First-principles data

At the DFT (r2SCAN) level, the nickel cadmium oxide NiCd3O4 (space group Pmmm) (remark: doubtful: the gap is so narrow that the bands may be inverted) shows a directional harmonic mean hole mass ⟨1/mh*⟩⁻¹ of 0.797 m₀.
At the PET-MAD-S 1.6 (machine-learned potential) level, Ga7Sb5As2 (space group R3m) shows a Hill shear modulus of 32.51 GPa, a VRH Young's modulus of 81.04 GPa, an elastic stiffness constant C11 of 101.6 GPa, an elastic stiffness constant C12 of 32.29 GPa, an elastic stiffness constant C13 of 24.65 GPa and an elastic stiffness constant C33 of 112.7 GPa.
According to MACE-MPA-0 (machine-learned potential), WMoSiGe3 (space group Cm) (+1% uniaxial strain along [100], other dimensions held) has an elastic strain energy of 1.634 meV per atom and a uniaxial stress (tension positive) of 3.428 GPa.
According to PBEsol+DMFT, the palladium tin antimonide PdSnSb (space group F-43m) has a largest long-lived d-shell local moment in the paramagnetic state of 0.018 μB, a largest instantaneous d-electron local moment of 0.720 μB and a ratio of the quasiparticle effective mass to the band mass of 1.007.
At the DFT (r2SCAN) level, Cd2Zn2SeTe3 (space group Cm) (remark: doubtful) shows a static dielectric constant of 10.8.
According to DFT-PBEsol, the cadmium copper indium sulfide Cd2CuInS4 (space group I-42m) (remark: doubtful: the gap is so narrow that the bands may be inverted) has an electron band mass of 0.05 m₀.
At the SCAN+rVV10 level, intermetallic Hf2Al (space group P6_3/mmc) shows a density of states N(E) averaged over approximately EF ± 0.2 eV of 0.814 states/eV per atom.
According to DFT (r2SCAN), Ga4PAsSb2 (space group I-4) has an E_form of -0.34 eV atom⁻¹.
According to DFT (r2SCAN), intermetallic Mg3Cd (space group Fm-3m) (on the lattice of Mg3Nd) has a calculated band-gap energy of 0.00 eV.
At the rev-vdW-DF2 level, MnV2S6 (space group C2/m) shows a calculated band-gap energy of 0.00 eV.
At the r2SCAN+rVV10 level, intermetallic Mg2RhAu4 (space group I4/mmm) shows an E_form of -0.37 eV atom⁻¹.
At the DFT-PBEsol level, Mg3HgS2Se2 (space group R3m) shows a mean atomic volume of 25.0 A^3/atom.
According to DFT (r2SCAN), PbCd2S2Se (space group Cmc2_1) has a lowest optical phonon frequency at Γ (imaginary shown as negative) of 36.24 cm⁻¹.
At the r2SCAN+D3(BJ)-ATM level, Cs4Cd2Se3S (space group Cm) shows a ΔH_mix relative to Cs2CdS2 (Ibam) and Cs2CdSe2 (Ibam) of 1.517 meV per atom.
According to DFT-PBEsol, BaPbBO3Br (space group P3) has a static dielectric constant of 9.6.
According to DFT-PBEsol, intermetallic Y2RhAuAl4 (space group Amm2) (remark: without LO-TO splitting) has a highest optical phonon frequency at Γ of 366 cm⁻¹.
According to DFT-PBEsol, the platinum copper germanide Pt3Cu2Ge (space group Cmmm) has a lowest optical phonon frequency at Γ (imaginary shown as negative) of 41.18 cm⁻¹.
According to DFT (LDA), Y3AsS2 (space group P-3m1) has a mean atomic volume of 21.0 A^3/atom.
At the DFT (r2SCAN) level, intermetallic BaZnGa (space group P6_3/mmc) (on the lattice of SrZnGa) shows a calculated band-gap energy of 0.00 eV.
At the DFT (LDA) level, the calcium magnesium carbide CaMgC3 (space group Pmn2_1) (remark: doubtful: the cell isn't fully relaxed) shows a mean atomic volume of 14.1 A^3/atom.
At the DFT-PBEsol level, intermetallic AgHf2Ti (space group P4/mmm) shows a Debye temperature derived from elastic moduli of 264.7 K.
At the DFT-PBEsol level, the niobium aluminum nitride Nb2AlN (space group R-3m) shows a density of states N(E) averaged over approximately EF ± 0.2 eV of 0.734 states/eV per atom, an average vF of 2.588 10⁵ m/s, a Hill shear modulus of 32.40 GPa, a VRH Young's modulus of 91.70 GPa, an elastic stiffness constant C11 of 229.6 GPa and an elastic stiffness constant C12 of 117.4 GPa.
At the r2SCAN-L level, the lithium scandium telluride LiScTe2 (space group R-3m) shows a mean atomic volume of 25.9 A^3/atom.
At the DFT (r2SCAN) level, intermetallic YZn5 (space group F-43m) shows a mean atomic volume of 16.9 A^3/atom. Measurements on YZn5 (P6/mmm) find a volume of 17.00 Å³/atom (diffraction).